{"formula": "rhombohedral La2FeAlO6", "sg": "R-3", "case": "Si_Al, site fraction 1/4", "xc": "DFT (PBEsol)", "remark": "doubtful", "substitutional energy [eV]": 0.37}
{"formula": "orthorhombic PbSnO2", "sg": "Pmm2", "case": "two-dimensional crystal, 1L nanosheet", "xc": "DFT-LDA", "remark": "doubtful: it includes the strain energy of another functional's geometry", "E_f [eV atom⁻¹]": -1.29}
{"formula": "CaCu5", "sg": "P6/mmm", "case": "neutral Ca vacancy, 36-atom cell, Cu-rich", "xc": "r2SCAN meta-GGA", "remark": "doubtful: it includes the strain energy of another functional's geometry", "formation energy E_f [eV]": 2.14}
{"formula": "α-Li2O", "xc": "vdW-DF-cx", "atomic volume [Å3/atom]": 8.7, "expt.": "volume = 8.26 Å³/atom (diffraction)"}
{"formula": "HP3-SiS2", "case": "(110) slab, 13.3 Å thick", "xc": "PBE0@PBE", "electron affinity (EA) [eV]": 3.65}
{"formula": "monoclinic HfTaSe4", "sg": "C2/m", "xc": "PBE+D3(BJ)", "E_f [eV atom⁻¹]": -1.04}
{"formula": "rock salt NbC", "sg": "Fm-3m", "xc": "DFT-LDA", "remark": "doubtful: it includes the strain energy of another functional's geometry", "E_f [eV atom⁻¹]": -0.65, "expt.": "formation enthalpy = -33.6 kcal/mol (cubic)"}
{"formula": "SnPbGeSiO8", "sg": "Pmmm", "xc": "DFT (PBE)", "remark": "doubtful: it includes the strain energy of another functional's geometry", "E_f [eV atom⁻¹]": -1.47}
{"formula": "tetragonal HfZrO4", "sg": "P-4m2", "case": "neutral Hf_Zr, 24-atom host supercell", "xc": "PBE0@PBE", "calculated largest gap near EF [eV]": 7.048, "calculated energy gap between occupied and unoccupied states [eV]": 7.048}
{"formula": "monoclinic HfZrN2", "sg": "C2/m", "case": "C_N (next to 2 Hf and 4 Zr), C doping level: 25%", "xc": "LAK", "density of states within about 0.4 eV of the Fermi energy [states/eV per atom]": 0.264}
{"formula": "rhombohedral Hg2SeTe", "sg": "R3m", "case": "Cu_Hg (next to 3 Se and 1 Te), site fraction 1/14", "xc": "PET-OMAD-S+D3(BJ) (machine-learned potential)", "substitutional energy [eV]": 0.48}
{"formula": "2H epsilon-GaSe", "xc": "PBE+D3(BJ)", "length of lattice vector a [Å]": 3.774, "unit cell dimension c [Å]": 15.84, "theoretical density [g cm⁻³]": 5.056, "nearest-neighbor distance averaged over all atoms [Å]": 2.460, "mean layer spacing [Å]": 7.919, "expt.": "a = 3.755 Å; GaSe (phase not stated): density = 5040 kg/m³"}
{"formula": "rhombohedral CoNiSi2As2", "sg": "R3m", "case": "(11-20) slab, 6.1 Å thick", "xc": "DFT (PBE)", "density of states within about 0.2 eV of the Fermi energy [states/eV per atom]": 0.595}
{"formula": "orthorhombic Nb2C", "sg": "Pnma", "case": "(100) slab, 16.3 Å thick", "xc": "DFT (PBEsol)", "density of states within about 0.2 eV of the Fermi energy [states/eV per atom]": 0.570}
{"formula": "hexagonal Ti2Sn", "sg": "P63/mmc", "case": "(11-20) slab, 9.4 Å thick", "xc": "DFT (PBEsol)", "density of states within about 0.2 eV of the Fermi energy [states/eV per atom]": 0.953}
{"formula": "hexagonal Li2MgPb", "sg": "P63/mmc", "case": "(0001) slab, 4.3 Å thick", "xc": "DFT (PBE)", "remark": "doubtful: it includes the strain energy of another functional's geometry", "specific surface energy [J/m²]": 0.41}
{"formula": "Ta2NbN3", "case": "(10-10) film, about 14 Å thick (on the ordered crystal's own axes), with P for the outermost N", "xc": "DFT (PBEsol)", "nearest-neighbor distance averaged over all atoms [Å]": 2.130, "z_max − z_min of the atomic positions [Å]": 14.06, "nearest-neighbour distance from a substitution site to the rest of the slab [Å]": 2.529}
{"formula": "cubic perovskite CsCdF3", "case": "O_F, O doping level: 16.7%", "xc": "DFT (PBE)", "calculated largest gap near EF [eV]": 2.599, "calculated energy gap between occupied and unoccupied states [eV]": 0.000}
{"formula": "rhombohedral GaAlO3", "sg": "R32", "case": "N_O (site 1 of 2), site fraction 1/24", "xc": "HSE06@PBE", "calculated largest gap near EF [eV]": 2.646, "calculated energy gap between occupied and unoccupied states [eV]": 2.542, "total magnetization of the cell [Bohr magnetons]": 1, "maximum local spin moment [Bohr magnetons]": 0.264, "expt.": "GaAlO3 (alloy, R-3c): band gap = 6.45 eV (film, XPS energy-loss onset)"}
{"formula": "MgScPtSi", "sg": "P63mc", "xc": "MACE-MPA-0 (machine-learned potential)", "E_f [eV atom⁻¹]": -0.76}
{"formula": "trigonal CdZn5S3Se3", "sg": "P3m1", "xc": "DFT (PBEsol)", "E_f [eV atom⁻¹]": -0.68}
{"formula": "YBi3Se4", "sg": "Pm-3m", "xc": "MACE-MPA-0 (machine-learned potential)", "maximum phonon frequency at Γ (simulation cell) [cm-1]": 104.8}
{"formula": "monoclinic Cd3S2Te", "sg": "C2/m", "xc": "DFT (PBEsol)", "atomic volume [Å3/atom]": 22.3}
{"formula": "monoclinic Ta2WC3", "sg": "P21/m", "case": "neutral W_Ta (site 2 of 2), 24-atom supercell, referenced to the pure elements", "xc": "DFT (PBEsol)", "formation energy E_f [eV]": 1.72}